DFT results

crystal  space group  case  theory  remark  magnetization M [μ_B/atom]  measured
CoPtF6  R-3  +1.6% biaxial strain in the (10-10) plane  DFT-HSE06  -  0.4  -
rhombohedral AsCrF6  R-3  -  r2SCAN50  -  0.4  -
tetragonal YCo2P2  I4/mmm  -2.4% biaxial strain parallel to (100)  r2SCAN+SOC  -  0.3  -
monoclinic MgVO2  C2/m  uniaxial strain ∥ [100]: +2%  mBJ  -  0.0  -
monoclinic Sc4TiVPt6  C2/m  -  DFT-PBEsol  -  0.2  -
tetragonal Y2MnZnC  P4/mmm  -  DFT-r2SCAN  -  0.6  -
cubic Ni2Al  Fd-3m  lattice fixed to that of Ni2In  PBEsol+SOC  -  0.0  -
tetragonal Ta5Fe  P4/mmm  -2.4% biaxial strain parallel to (100)  r2SCAN+rVV10  -  0.1  -
tetragonal Cr6MnCoSn4  I4mm  -  DFT-PBEsol  doubtful  0.0  -
rhombohedral CoAgCu3  R3m  -  HSE03  -  0.4  -
hexagonal GdIr  P63/mmc  -  LDA+U+SOC  -  3.5  -
wolframite-type NiMoO4  P2/c  -1% biaxial strain in the (010) plane  DFT-r2SCAN  not the ground state  0.3  -
tetragonal Fr2RhF5  P4/mmm  -1% biaxial strain parallel to (001)  DFT-PBEsol  -  0.0  -
Hf3FeCo2Pt6  C2/m  -  r2SCAN+rVV10  -  0.3  -
PrIrSi  P4/nmm  -  LDA+SOC  4f moments left out  0.0  -
monoclinic NaLiScMnSe4  P2/m  -  DFT (LDA)  -  0.5  -
quaternary Heusler MnCoNiSn  F-43m  -1% biaxial strain parallel to (001)  DFT-HSE06  -  1.5  unstrained MnCoNiSn (F-43m): saturation moment per atom 1.2 μB (5 K, magnetisation isotherm to 50 kOe)
tetragonal MnCr2CuN  P4/mmm  -  DFT-r2SCAN  -  1.8  -
D022 VPd3  I4/mmm  -2% biaxial strain in the (001) plane  optB88-vdW  -  0.1  -
cubic Bi3FeO  Pm-3m  lattice fixed to that of Bi3GaO  PBEsol+SOC  -  0.6  -
NiMoO3  R-3  +2% biaxial strain in the (0001) plane  DFT-HSE06  doubtful: the cells may be in different spin or electronic states, so their differences needn't come from the stated change  0.0  -
rhombohedral MnRhF6  R-3  -  r2SCAN-L  not the ground state  0.5  -
tetragonal Gd2BiO2  I4/mmm  +2% biaxial strain parallel to (001)  DFT-PBEsol  -  2.8  -
tetragonal Lu3Ni2O6  I4/mmm  lattice fixed to that of La3Ni2O6  DFT-HSE06  doubtful  0.1  -
rhombohedral FeRu2In  R-3m  -  DFT-PBEsol  -  0.0  -
tetragonal Fe2PdPt  I-4m2  -  DFT-PBEsol  -  1.6  -
TaFeRh2  P4/mmm  on the lattice of TaRuRh2  BEEF-vdW  -  0.6  -
tetragonal FeRh3Al2  P4/mmm  uniaxial strain ∥ [100]: +3%  DFT-r2SCAN  -  0.7  -
cubic TiF3  -  -  DFT-r2SCAN  -  0.2  -
TiCuAl  Imma  -  DFT-HSE06  -  0.5  -
Eu2FeH6  Fm-3m  -  DFT-PBEsol  -  1.6  -
tetragonal Mn2Pd3Cu  P4/mmm  -  DFT-PBEsol  -  0.0  -